HfSiO4 [F-43m]
functional: HSE06@PBE
computed band gap: 6.41 eV
measured: HfSiO4 (amorphous): band gap = 6.0 eV

ScNbB<sub>2</sub> [Pmc2<sub>1</sub>, No. 26]
functional: MACE-MPA-0 (machine-learned potential)
energy of formation: -0.60 eV per atom

trigonal Tl2AgInCl6 [P-3m1, no. 164]
functional: PBE
computed smallest direct gap: 2.778 eV

Zr<sub>2</sub>S<sub>2</sub>SeTe [P3m1, No. 156]
functional: PBE+D3(BJ)
energy of formation: -1.23 eV per atom

Y<sub>2</sub>InGa<sub>3</sub>N<sub>6</sub> [P31m, No. 157]
functional: PBEsol
lattice constant a: 5.945 Å
lattice constant c: 5.548 Å
density: 5.728 g/cm³
mean distance to the nearest neighbour: 2.008 Å
shortest distance from Ga to its first shell of neighbours: 1.915 Å
longest distance from Ga to its first shell of neighbours: 2.060 Å

beta-Si<sub>3</sub>N<sub>4</sub>, under 4 GPa pressure
functional: PET-OMat-S (machine-learned potential)
volume: 10.4 Å³ per atom
measured: Si3N4 (P63/m) at ambient pressure: volume = 10.40 Å³/atom (295 K, diffraction)

Ba4Zr3HfO12 [P4/mmm]
functional: r2SCAN
mean electron mass: 0.53 electron masses

2H-AlP
functional: LDA
volume: 20.2 Å³ per atom